Computed values

In the lab, LaCo2B2 (I4/mmm) shows a band gap of 0 eV (metallic, no gap). With r²SCAN, we obtain for LaCo2B2 (I4/mmm) a computed band-gap energy of 0.0 eV. Calculations on monoclinic AgZnGaS3 (Cc, #9) (temperature: 300, bands: hse06, carriers: holes, doping: 19) with strained cells' levels (r2SCAN, without spin-orbit coupling) yield a valence-band deformation potential of 1.7 eV. With r2SCAN+rVV10, we obtain for AgHg2AlS4 (I-42m) a bulk elastic modulus of 66 GPa. Calculations on tetragonal CaMnSb2 (P4/nmm, #129) with r²SCAN yield a maximum local magnetic moment of 4.11 μ_B, a saturation magnetization of 0.00 T, an absolute value of the spin polarization at E_F of 0.00 % and an energy change from FM to the most stable non-FM ordering of -314 meV per magnetic atom. With HSE, we obtain for orthorhombic ordered Mg0.5Zn0.5S (Pna21, #33) (temperature: 300) a κ_L along the highest-κ_L direction (BTE, HSE06, 300 K) of 13.33 W m-1 K-1, an average isotopically pure lattice thermal conductivity at 300 K (BTE, HSE06) of 13.17 W m-1 K-1, a 4ph share of the total scattering rate of heat-carrying phonons at 300 K (HSE06 phonon BTE) of 8.5 %, a phonon MFP at 50% of cumulative κ_L at 300 K from the HSE06 Boltzmann transport equation of 170.6 nm, a κ_lat (a axis, 300 K, HSE06 BTE) of 12.20 W m-1 K-1 and a κ_L along b at 300 K (BTE, HSE06) of 12.69 W m-1 K-1. Calculations on monoclinic Hf2CuSi2 (C2/m, #12) with r²SCAN yield a ρ_calc of 10.03 g/cm3, an energy relative to competing phases of 9 meV/atom, an E_coh per atom of 5.91 eV atom⁻¹ and a density of states at the Fermi level of 0.36 per eV per atom. Calculations on orthorhombic Zr3RuO (Pnma, #62) with r²SCAN yield a ρ_calc of 7.73 g/cm3, an energy relative to competing phases of 50 meV/atom, an E_coh per atom of 6.67 eV atom⁻¹ and a density of states at the Fermi level of 0.51 per eV per atom. With r2SCAN+rVV10, we obtain for rhombohedral SiTe (R3m, #160) a ρ_calc of 5.22 g/cm3, an energy relative to competing phases of 316 meV/atom, an E_coh per atom of 3.43 eV atom⁻¹ and a density of states at the Fermi level of 0.03 per eV per atom. Calculations on orthorhombic Pm2Au5 (Ibam, #72) with r²SCAN yield a ρ_calc of 13.82 g/cm3, an energy relative to competing phases of 37 meV/atom and a density of states at the Fermi level of 0.49 per eV per atom. With r²SCAN, we obtain for the (11-20) surface of Mn3Co3Ga2 (R3m) a work function φ of 4.6 eV. With perturbation theory (r2SCAN), we obtain for monoclinic ordered GaSe0.75S0.25 (P21/m, #11) (temperature: 600, bands: hse06, carriers: holes, doping: 19) an AMSET input high-frequency relative permittivity of 6.5. Calculations on a (103)-oriented orthorhombic La3IrSn surface (Pnma, #62) with r²SCAN yield a surface energy per unit area of 0.8 J/m^2. With r²SCAN, we obtain for rhombohedral Pd4As3Se5 (R3, #146) a ρ_ph(300 K) along the best-conducting direction (r2SCAN, SOC-corrected where applicable) of 37.68 μΩ-cm. With r²SCAN, we obtain for a (111)-oriented orthorhombic YMoN2 surface (Pnma, #62) a surface energy per unit area of 2.1 J/m^2. With HSE06, on the structure from r2SCAN+U, we obtain for orthorhombic Rb2VO3 (Cmce, #64) an optical dielectric constant of 2.90. Calculations on Fe2P-type Pt2Ge with G0W0 from r2SCAN yield a hot-electron lifetime at 2 eV (G0W0) of 19.1 fs, an electron IMFP at 2 eV (G0W0) of 11.1 nm, an electron IMFP at 5 eV (G0W0) of 2.15 nm, a G0W0 hole lifetime at 2 eV of 13.3 fs and a hot-hole inelastic mean free path λ_h at 2 eV from one-shot GW of 1.5 nm.